PBEsol gives a (110)-oriented surface of zinc-blende CdTe [F-43m, No. 216] (20.6 Å film) a valence band maximum below the vacuum level of 5.23 eV. As measured, the (110) surface of CdTe (F-43m) has an ionisation energy of 5.8 eV ((110) face). PBE gives a (010)-oriented surface of ordered NbAs0.5P0.5 [Pc, No. 7] (9.6 Å film) a workfunction of 4.00 eV. r2SCAN gives a (11-20)-oriented surface of SnCdSeTe [R3m, No. 160] (8.5 Å film) (remark: doubtful: it includes the strain energy of another functional's geometry) a specific surface energy of 0.21 J/m2. PBEsol gives BaPbSn2S4 [C2/m, No. 12] a Hill-averaged shear modulus G_H of 25.44 GPa, an E_VRH of 65.29 GPa, a polycrystalline Poisson's ratio ν (Hill average) of 0.283, a longitudinal wave speed c_L in a polycrystal of 3.881 km s⁻¹ and a polycrystalline transverse sound velocity of 2.134 km s⁻¹. PBE gives a neutral P vacancy (site 2 of 5) in Ga6P5As [P3m1] (36-atom cell) (remark: doubtful: the moment doesn't fit the electron count, so bands are partly filled on this k-mesh) a total spin magnetic moment of the cell of 0.528 Bohr magnetons and a largest local magnetic moment (spin contribution) of 0.043 Bohr magnetons. PBEsol predicts that tetragonal SrTiO3 [I4/mcm, No. 140] has an a of 5.489 angstrom and a lattice constant c of 7.813 angstrom. In experiments on it, a = 5.51, c = 7.798 Å (tetragonal, below 105 K). HSE06@PBE predicts that a (010)-oriented surface of CaHgF4 [Cmmm, No. 65] (11.1 Å film) has a valence band maximum below the vacuum level of 8.54 eV. PBEsol predicts that a (111)-oriented surface of Ru [Fm-3m, No. 225] (6.5 Å film) has an average nearest-neighbor distance of 2.604 angstrom, a film thickness t from the outermost nuclear positions of 4.202 angstrom and a minimum interatomic distance of 2.604 angstrom. PBE+D3(BJ) gives Ga3Sn [Cm, No. 8] a calculated E_g of 0.00 eV. PBE gives a (11-20)-oriented surface of WAlN2 [P3m1, No. 156] (7.4 Å film) (remark: doubtful: it includes the strain energy of another functional's geometry) a specific surface energy of 1.41 J/m2. MACE-MPA-0 (machine-learned potential) predicts that Si_N in YN [P63/mmc, No. 194] (1 in 24) has a substitution energy of 4.94 eV. BLYP gives CsKH2F4 [I422, No. 97] a calculated widest DOS gap near the Fermi level E_F of 6.605 eV and a calculated energy separation between the highest filled and lowest empty states of 6.605 eV. PBE gives InGaB6Sb8 [Amm2, No. 38] a mass density of 5.911 g/cm³, an average nearest-neighbor distance of 2.357 angstrom, an a of 7.926 angstrom, a b of 7.759 angstrom, a lattice constant c of 11.18 angstrom and an average distance between In and its 4 nearest neighbours of 2.707 angstrom. PBEsol gives a (11-20)-oriented surface of ZnSiP2 [R3m, No. 160] (5.7 Å film) an average nearest-neighbor distance of 2.231 angstrom, a film thickness t from the outermost nuclear positions of 4.466 angstrom and a minimum interatomic distance of 2.166 angstrom. PBE gives a neutral Si vacancy (next to 4 Pt and 2 Ti) in Ti4Pt3NiSi8 [Pm] (32-atom cell) a mean outward relaxation of the nearest neighbours around the defect of 0.033 angstrom and a largest displacement of a host atom of 0.395 angstrom. PBEsol predicts that a (010)-oriented surface of GeSi2N4 [P21/m, No. 11] (7.4 Å film) has a conduction band minimum below the vacuum level of 4.90 eV.